At the revPBE level, Cs3As [P63cm] shows an energy of formation of -0.2 eV per atom.
According to r2SCAN+D3, rhombohedral cesium germanium bromide has an energy of formation of -1.2 eV per atom.
At the CAM-B3LYP level, orthorhombic yttrium orthoferrite [Pnma] (using the r2SCAN+U-optimized structure) shows a calculated band gap of 6.7 eV. Measurements on it find a band gap of 2.58 eV (indirect, n-type).
According to PBE0, B2 AlSc has a lattice constant a of 3.360 Å. Experiment gives it a = 3.45 Å (CsCl type, 298 K).
At the revTPSS level, Tl2Hg3S4 [C2/c] shows an energy of formation of -0.2 eV per atom.
According to AM05, Ca3Cr2O12Si3 garnet has an isotropic shear modulus of 87.5 GPa, an isotropic Young's modulus of 220 GPa, an isotropic Poisson's ratio of 0.256, an elastic constant C11 of 286 GPa, an elastic constant C12 of 82.0 GPa and an elastic constant C13 of 82.0 GPa. When Ca3Cr2O12Si3 (Ia-3d) is measured, the shear modulus is 92 GPa (uvarovite garnet), the C11 is 304 GPa (uvarovite, garnet, single crystal, 298 K) and the C12 is 91 GPa (uvarovite, garnet, single crystal, 298 K).
According to revPBE, BrCsI2Pb [Pnma] has a volume of 50 Å³ per atom. As measured, BrCsI2Pb (P21/m) has a volume of 48.16 Å³/atom (295 K, diffraction).
At the RPBE level, Br6TeTl2 [P4/mnc] (remark: it relaxed far from the starting structure) shows a calculated least direct gap of 2.55 eV. As measured, it has an optical gap of 2.06 eV (optical).
According to AM05, Mn2Al3Si3O11(OH)3 [P21/m] has a spin moment of Mn of 4.13 μB.
According to G0W0 and the Wannier-Mott model, for the lowest exciton, which may be dark or indirect, rhombohedral cesium germanium chloride (geometry: r2SCAN-rVV10) (remark: with the binding by the Wannier–Mott model) has a calculated optical gap of 3.24 eV.
At the vdW-DF2 level, Heusler AlPd2Zr shows a volume of 18 Å³ per atom.
At the revPBE+D3 level, magnesium niobate (MgNb2O6) [Pbcn] (remark: of the electrons alone, at long wavelengths) shows a refractive index of 2.21 and a birefringence of 0.221.